Calculated properties

rhombohedral ordered Si0.5Ge0.25Sn0.25 (R3m), point defect Sn(i)^×, supercell size: 52 atoms; DFT-LDA; N(E) within ~0.4 eV of E_F 0.135 states/eV per atom
CoNiAs2 (P-3m1), (11-20) surface, 3.6 Å film; r2SCAN meta-GGA; WF 5.0 eV
monoclinic MgIn2 (010) (C2/m), 8.7 Å slab; DFT (PBEsol); WF 4.0 eV
rutile SnO2 (P42/mnm), (100) surface, 9.7 Å film; HSE06@PBE; ionization potential 9.4 eV; vs experiment: SnO2 (rutile, P42/mnm): ionisation energy = 8.5 eV
trigonal Tl2TiF6 (11-20) (P-3m1), 11.8 Å slab; HSE03; calculated lowest direct bandgap 4.722 eV
cubic AuMn (Pm-3m), point defect Mn(Au)^×, supercell size: 32 atoms, chemical potential limit: Mn-rich; r2SCAN meta-GGA (remark: doubtful: it includes the strain energy of another functional's geometry); energy of formation 0.2 eV
orthorhombic GeSc2SeTe3 (100) (Imm2), 8.7 Å slab; HSE06 hybrid DFT; calculated electronic band gap 1.1 eV
WMoSTe3 (P3m1), Cl substituting for S, 1 in 4; rev-vdW-DF2; lattice parameter a 3.445 Å; c-axis lattice parameter 13.68 Å; mean dopant-site bond length (CN = 3) 2.569 Å; atomic volume change ΔΩ/Ω_0 0.634 %